Comparing methods with experiment: volume

### kagome FeSn (P6/mmm)
| source | value | notes |
|---|---|---|
| the learned potential PET-OMATPES, at its own relaxed structure and not DFT's | 18.39 Å³/atom | calculated |
| GGA-PBE | 18.03 Å³/atom | calculated |
| r²SCAN | 18.37 Å³/atom | calculated |
| lab | 18.15 Å³/atom | diffraction |

### Tl3AsS3 (R3m)
| source | value | notes |
|---|---|---|
| PET-OMAD-S (machine-learned potential) | 25.52 Å³/atom | calculated |
| LDA | 24.21 Å³/atom | calculated |
| MACE-MPA-0 (machine-learned potential) | 28.73 Å³/atom | calculated |
| GGA-PBEsol | 25.67 Å³/atom | calculated |
| GGA-PBE | 29.13 Å³/atom | calculated |
| LAK | 30.2 Å³/atom | calculated |
| r2SCAN+rVV10 | 26.4 Å³/atom | calculated |
| vdW-DF-cx | 26.04 Å³/atom | calculated |
| lab | 26.41 Å³/atom | diffraction |

### C16H20N4O4 (P-1)
| source | value | notes |
|---|---|---|
| r2SCAN+rVV10 | 9.02 Å³/atom | calculated |
| lab | 9.54 Å³/atom | 100 K, diffraction |

### CaZnSi3O8 (P-1)
| source | value | notes |
|---|---|---|
| HSE06 | 13.16 Å³/atom | calculated |
| r²SCAN | 12.99 Å³/atom | calculated |
| lab | 12.99 Å³/atom | 293 K, diffraction |

### CsNdZnTe3 (Cmcm)
| source | value | notes |
|---|---|---|
| HSE06 | 38.91 Å³/atom | calculated |
| GGA-PBE | 39.36 Å³/atom | calculated |
| r2SCAN+rVV10 | 37.07 Å³/atom | calculated |
| r²SCAN | 38.57 Å³/atom | calculated |
| lab | 36.83 Å³/atom | 153 K, diffraction |

### Ag3Mn(IO3)6 (P-1)
| source | value | notes |
|---|---|---|
| PBE+U | 15.5 Å³/atom | calculated |
| r²SCAN | 14.86 Å³/atom | calculated |
| lab | 14.88 Å³/atom | 293 K, diffraction |

### C3H20Cl2N2O5Pt (P-1)
| source | value | notes |
|---|---|---|
| r2SCAN+D3(BJ) | 8.87 Å³/atom | calculated |
| r2SCAN+rVV10 | 8.78 Å³/atom | calculated |
| rVV10 | 8.997 Å³/atom | calculated |
| lab | 9.32 Å³/atom | 150 K, diffraction |

### CdSeO3 (Pnma)
| source | value | notes |
|---|---|---|
| PET-OMat-S (machine-learned potential) | 12.28 Å³/atom | calculated |
| AM05 | 11.85 Å³/atom | calculated |
| r²SCAN | 13.62 Å³/atom | calculated |
| SevenNet-0 (machine-learned potential) | 14.43 Å³/atom | calculated |
| LDA | 12.63 Å³/atom | calculated |
| r2SCAN+rVV10 | 13.38 Å³/atom | calculated |
| GGA-PBE | 14.29 Å³/atom | calculated |
| GGA-PBEsol | 13.42 Å³/atom | calculated |
| lab | 13.43 Å³/atom | 298 K, diffraction |